{"formula": "SnTiS4", "sg": "No. 10", "case": "2D slab, 1 layer", "xc": "r²SCAN+rVV10", "cleavage energy [J/m2]": 0.28}
{"formula": "HfZrS3Se", "sg": "Pm", "case": "sheet, 1 layer", "xc": "PBE+D3(BJ)", "formation energy [eV/atom]": -1.49}
{"formula": "Al4PAs2Sb", "sg": "No. 160", "xc": "HSEsol", "calculated band gap [eV]": 1.11}
{"formula": "BiSbTe3", "sg": "No. 11", "case": "2D slab, 1 layer", "xc": "HSE06@PBE", "ionization potential [eV]": 5.30}
{"formula": "Al2NP(100) surface", "sg": "No. 115", "case": "16.0 Å film", "xc": "r2SCAN", "ionization potential [eV]": 5.00}
{"formula": "Rb2TeBr6", "sg": "No. 225", "xc": "GW (G0W0@PBE)", "calculated band gap [eV]": 2.73, "measured": "optical gap 2.07 eV (powder, UV-visible absorption edge)"}
{"formula": "PtS2", "sg": "P-3m1", "case": "neutral S vacancy, 27-atom cell", "xc": "PBE+D3(BJ)", "mean outward shift of the defect site's first shell of neighbours [Å]": -0.011, "largest shift of a host atom [Å]": 0.066}
{"formula": "WHfO5", "sg": "No. 6", "xc": "SCAN", "remark": "doubtful: the average over energy may be far from the value at the Fermi level itself, and can even change the other way", "density of states within about 0.4 eV of the Fermi level [states/eV per atom]": 0.021}
{"formula": "Sn2MgO3", "sg": "No. 11", "xc": "PBE", "volume [Å³/atom]": 19.0}
{"formula": "CoPtNiAl3", "sg": "C2/m", "case": "(110) surface, 9.7 Å film", "xc": "PBE", "surface energy [J/m2]": 1.56}
{"formula": "CoRuSi2(001) surface", "sg": "No. 4", "case": "9.1 Å film", "xc": "r2SCAN", "density of states within about 0.2 eV of the Fermi level [states/eV per atom]": 0.411}
{"formula": "SiGe", "sg": "No. 164", "case": "neutral germanium antisite on the silicon site (next to 4 Si), under -1.2% of biaxial strain in the (0001) plane, 32-atom cell", "xc": "PW91", "calculated gap between filled and empty levels [eV]": 0.028}
{"formula": "TiHfPbCaO6", "sg": "No. 82", "xc": "PBE", "remark": "doubtful", "hole mass (harmonic mean over directions) [m_e]": 1.505}
{"formula": "Ir2MoZrSi2(010) surface", "sg": "No. 26", "case": "7.2 Å film", "xc": "PBEsol", "work function [eV]": 3.96}
{"formula": "HfZrO4", "sg": "I41/a", "case": "(110) surface, 3.5 Å film", "xc": "LDA", "ionization potential [eV]": 6.33}
{"formula": "t-HfO2", "case": "neutral missing hafnium atom, under -3% of biaxial strain in the (001) plane, 24-atom cell, O-rich", "xc": "PBEsol", "formation energy [eV]": 5.67}